First-principles data

VCoSi (No. 216) by PET-OMat-S (machine-learned potential) => E$_{form}$ -0.54 eV per atom
VF2 (P42/mnm), (001) surface, 4.9 Å film by DFT (PBE) => largest atomic spin magnetic moment 2.744 Bohr magnetons
AlVC$_{2}$ (10$\bar{1}$0) surface (No. 186), 14.2 Å thin film by DFT (PBEsol) => ⟨d$_{NN}$⟩ 1.916 Å, extent of the slab's atomic coordinates along the surface normal 12.92 Å, minimum distance between any two atoms 1.835 Å
NiSi, thin film exposing the (001) face, ca. 8 Å thick, outermost nickel exchanged for platinum by PW91 => calculated band gap E$_{g}$ 0.00 eV
tetragonal YOCl (100) surface, 7.8 Å thin film by DFT (PBE) => calculated minimum direct energy gap 4.727 eV
Ge$_{5}$Si$_{2}$C (11$\bar{2}$0) surface (No. 156), 7.5 Å thin film by DFT-LDA => γ$_{surf}$ 0.98 J m-2
Al$_{5}$InN$_{6}$ (No. 157) by DFT (PBE) => transverse elastic wave velocity in the polycrystal 5.125 km/s, Debye temperature from elastic constants 752.7 K
orthorhombic WP$_{2}$, neutral Va$_{\mathrm{P}}$ defect (4-fold site), P-rich limit, 36-atom supercell by PET-OMat-S (machine-learned potential) => defect formation energy 2.45 eV
tetragonal SiS$_{2}$ (110) surface (No. 122), 9.5 Å thin film by DFT (PBE) => calculated minimum direct energy gap 2.481 eV
Al4HfZrC5 (R3m), P substituting for C (site 4 of 5), 1 in 15 by r2SCAN meta-GGA => substitution energy E$_{sub}$ 0.22 eV
beta-TiCl$_{3}$, Zr$_{\mathrm{Ti}}$ defect, doped with 25% zirconium by rev-vdW-DF2 => lattice parameter a 6.209 Å, unit-cell parameter c 5.748 Å, mean distance between the dopant and its 6 nearest neighbours 2.507 Å, relative change in mean atomic volume 3.055 %
B$_{2}$AsSb (11$\bar{2}$0) surface (No. 160), 7.0 Å thin film by DFT-LDA => ionisation energy 5.21 eV
Ti2SiGe (C2/m), (100) surface, 8.7 Å film by DFT (PBEsol) => electronic density of states near the Fermi level (within about 0.2 eV) 0.759 states/eV per atom
Ti$_{2}$HfCN$_{2}$ (No. 164), Zr$_{\mathrm{Ti}}$ defect, 1 out of 8 by WC (remark: doubtful: it includes the strain energy of another functional's geometry) => substitution energy E$_{sub}$ 0.26 eV
orthorhombic PtSi, Au$_{\mathrm{Pt}}$ defect, 1 out of 16 by DFT (PBEsol) => substitution energy E$_{sub}$ 1.82 eV
Pb$_{3}$S$_{2}$Se (110) surface (No. 139), 6.0 Å thin film by DFT (PBEsol) => ionisation energy 4.36 eV
2H-GaAs (10$\bar{1}$0) surface, 10.4 Å thin film by DFT (PBE) => ionisation energy 4.84 eV [expt.: GaAs (phase not stated): ionisation energy = 5.47 eV (photothreshold)]
Ni3PSn2Cl (R3m), neutral Sn vacancy (7-fold site), 28-atom cell by DFT (PBE) => electronic density of states near the Fermi level (within about 0.4 eV) 0.559 states/eV per atom
Ga$_{3}$Sn, thin film exposing the (010) face, thickness ≈ 8 Å, indices referred to the ordered cell, Ge substituted for the outermost Sn by DFT (PBE) (remark: doubtful) => electronic density of states near the Fermi level (within about 0.2 eV) 0.247 states/eV per atom
In2SeS (R3m), sheet, 1 layer by TPSS (remark: doubtful) => ionisation energy 6.35 eV
ordered Si$_{0.5}$Ge$_{0.5}$ (100) surface (No. 62), H-terminated 19.6 Å slab by r2SCAN meta-GGA => ionisation energy 4.43 eV
ordered Mg$_{0.4}$Zn$_{0.6}$O (No. 160), neutral Va$_{\mathrm{Zn}}$ defect (site 1 of 3), supercell of 30 atoms by PBE+D3 => net spin magnetic moment per cell 1.999 Bohr magnetons, largest atomic spin magnetic moment 0.410 Bohr magnetons
AlGaZnO$_{4}$ (No. 74), Au$_{\mathrm{Zn}}$ defect, 1 out of 4 by PBE0 => calculated largest E$_{g}$ near the Fermi energy 2.072 eV, calculated energy gap between occupied and unoccupied states 0.000 eV, net spin magnetic moment per cell 1 Bohr magnetons, largest atomic spin magnetic moment 0.400 Bohr magnetons
ilmenite TiFeO3 (R-3) by DFT (PBEsol) => mean atomic volume 10.1 A^3/atom [expt.: volume = 10.53 Å³/atom (diffraction)]
Pt2Si3 (P63/mmc), (0001) surface, 18.2 Å film by DFT (PBEsol) => electronic density of states near the Fermi level (within about 0.2 eV) 0.316 states/eV per atom
VNbO$_{5}$ (No. 1) by PET-MAD-S 1.6+D3(BJ) (machine-learned potential) => mean atomic volume 13.0 A^3/atom
Pd$_{3}$PtAl$_{3}$Ge (No. 146) by r2SCAN meta-GGA (remark: doubtful: it includes the strain energy of another functional's geometry) => E$_{form}$ -0.83 eV per atom
Y$_{2}$Ni$_{2}$BiSb (11$\bar{2}$0) surface (No. 160), 9.1 Å thin film by DFT (PBE) => CBM depth below vacuum 3.43 eV
VSSe (P3m1), sheet, 2 layers by RPBE => electron work function 4.79 eV
TiCu (11$\bar{2}$0) surface (No. 187), 4.1 Å thin film by DFT (PBE) => electron work function 3.60 eV
TiO$_{2}$ (No. 227), neutral Va$_{\mathrm{Ti}}$ defect, O-rich limit, 24-atom supercell by DFT-LDA (remark: doubtful: it includes the strain energy of another functional's geometry) => defect formation energy 8.84 eV
ordered Ba$_{1.5}$Sr$_{0.5}$H$_{3}$NSe$_{6}$ (No. 174), P$_{\mathrm{Se}}$ defect (2-fold site), 1 out of 12 by revPBE+D3(BJ) => calculated largest E$_{g}$ near the Fermi energy 0.327 eV, calculated energy gap between occupied and unoccupied states 0.327 eV